Simulation summary

| Crystal | Space group | System | Theory | V/N [Å³/atom] | observed |
|---|---|---|---|---|---|
| Ag$_{5}$CuSn$_{2}$ | Pm | -1% uniaxial strain along [100] | PET-OMat-S (machine-learned potential) | 18.7 | - |
| Ti$_{2}$TaMoCo$_{8}$ | P3m1 | - | EAM (force field) | 13.0 | - |
| YAlN$_{2}$ | R3m | - | PET-OMAD-S (machine-learned potential) | 14.1 | - |
| hexagonal diamond silicon | P6$_{3}$/mmc | -2.25% biaxial strain in the (0001) plane | r2SCAN meta-GGA | 19.4 | unstrained Si (Fd-3m): volume = 20.02 Å³/atom (diffraction) |
| WMoS3Se | P3m1 | - | optB88-vdW | 19.0 | - |
| BaPbZr$_{2}$O$_{6}$ | I4mm | +0.8% biaxial strain in the (001) plane | PET-OMAD-S (machine-learned potential) | 14.7 | - |
| GaAlO$_{3}$ | Cm | -1% biaxial strain in the (001) plane | MACE-MPA-0 (machine-learned potential) | 10.1 | - |
| SnSrHfTiO$_{6}$ | F-43m | - | MACE-MPA-0 (machine-learned potential) | 13.2 | - |
| zinc-blende Sn$_{0.5}$Ge$_{0.5}$ | - | - | r2SCAN meta-GGA | 28.8 | - |
| B2 TiFe | - | +2.4% biaxial strain in the (001) plane | EAM (force field) | 14.3 | unstrained TiFe (Pm-3m): volume = 13.18 Å³/atom (diffraction) |
| TiPtSi$_{2}$ | Pmn2$_{1}$ | - | GGA-PBE | 14.6 | - |
| GeSi4C5 | R3m | -1.5% biaxial strain in the (0001) plane | PET-OMat-S (machine-learned potential) | 10.5 | - |